ωB97X run on Ba2S5SnSr2 (#1), ordered, space group P1, 44% unlike pairs finished: theoretical bandgap = 6.74 eV
optB88-vdW+U run on Al2AuCuTe4 (#82), under 2 GPa pressure finished: theoretical bandgap = 1.13 eV
SOGGA run on tetragonal lanthanum orthovanadate, uniaxially strained by +2% along [100] finished: theoretical bandgap = 3.02 eV; vs experimental value: LaVO4 (P21/c): optical gap = 3.4 eV (roughly, from a Tauc plot that assumes an indirect gap, at room temperature, by diffuse reflectance, on a polycrystal)
SCAN run on vanadium aluminium carbide (#160) finished: theoretical bandgap = 0.00 eV; vs experimental value: V2AlC (MAX phase, P63/mmc): band gap = 0 eV (a metal, no gap)
HSE06 run on IrLaSi (#198) finished: theoretical bandgap = 0.00 eV; vs experimental value: band gap = 0 eV (IrLaSi (ZrOS) type, a metal, no gap)
B3LYP+SOC run on C8H14O6S2 (#2) finished: theoretical bandgap = 6.44 eV
GLLB-SC run on ordered Mg0.5Cd0.5Se0.5Te0.5 (#160), (10-10) plane strained biaxially by +2%, remaining dimensions unchanged finished: theoretical bandgap = 2.00 eV
r2SCAN run on B2FeMo (#62) finished: theoretical bandgap = 0.00 eV
RS-DDH run on ordered CsAl0.5Ga0.5C2O6 (#2), uniaxially strained by -2% along [100] finished: theoretical bandgap = 7.91 eV
PBEsol run on Ag2Ca2CuNi7 (#6) finished: theoretical bandgap = 0.00 eV
rVV10 run on BrC6I2N3O6 (#5) finished: theoretical bandgap = 1.74 eV
HSE06 run on Hf6CN2 (P-31m) finished: theoretical bandgap = 0.00 eV